DFT results

Task: estimate the SevenNet-l3i5 (machine-learned potential) result for Hf3Co2Ni2Si5 (space group Pmm2).
Answer: bulk modulus B0 154 GPa

Q: What does r2SCAN give for Cs2NaFeF6 (space group Fm-3m, no. 225)?
A: The bulk modulus B0 is 43 GPa.

Q: What does PET-OMAD-S (machine-learned potential) give for Pd5SnGa (space group P4/mmm, no. 123)?
A: The bulk modulus B0 is 157 GPa.

Task: estimate the MACE-MPA-0 (machine-learned potential) result for CrIr2 (space group C2/m, no. 12).
Answer: bulk modulus B0 296 GPa

Q: What does PET-OMat-S (machine-learned potential) give for Cs2Ag2HfSe4 (space group C222, no. 21)?
A: The bulk modulus B0 is 19 GPa.

Q: What does PBEsol give for ScNiO3 (space group R3c, no. 161)?
A: The bulk modulus B0 is 183 GPa.

Q: What does MACE-MPA-0 (machine-learned potential) give for BaCa2Al (space group Cmcm) (on the lattice of BaCa2Sn) (remark: doubtful: it relaxed to a cell whose proportions differ from the given one's by over 8%)?
A: The bulk modulus B0 is 16 GPa.

Q: What does r2SCAN give for TiPtGe (space group P2_1/m, no. 11)?
A: The bulk modulus B0 is 160 GPa.

Task: estimate the PBEsol result for W2Ir3Ru3 (space group P-3m1, no. 164).
Answer: bulk modulus B0 367 GPa

Task: estimate the r2SCAN result for MgTe (space group R3m).
Answer: bulk modulus B0 37 GPa

Task: estimate the PET-OMat-S (machine-learned potential) result for Sc2InSe (space group P6_3/mmc, no. 194).
Answer: bulk modulus B0 67 GPa

Task: estimate the PET-OMAD-S (machine-learned potential) result for GePb11 (space group P31m, no. 157).
Answer: bulk modulus B0 30 GPa

Task: estimate the MACE-MPA-0 (machine-learned potential) result for AgRh2CoAl4 (space group R-3m, no. 166).
Answer: bulk modulus B0 162 GPa

Q: What does r2SCAN give for ordered Rb0.5K0.5LiCdTe2 (space group C222, no. 21)?
A: The bulk modulus B0 is 20 GPa.

Q: What does PBEsol give for HfGeO4 (space group I4_1/amd, no. 141)?
A: The bulk modulus B0 is 213 GPa.
In experiments on HfGeO4 (I41/a), the bulk modulus is 242 GPa (high-pressure angle-dispersive powder X-ray diffraction).

Q: What does r2SCAN give for TaWIrRh5 (space group Amm2)?
A: The bulk modulus B0 is 311 GPa.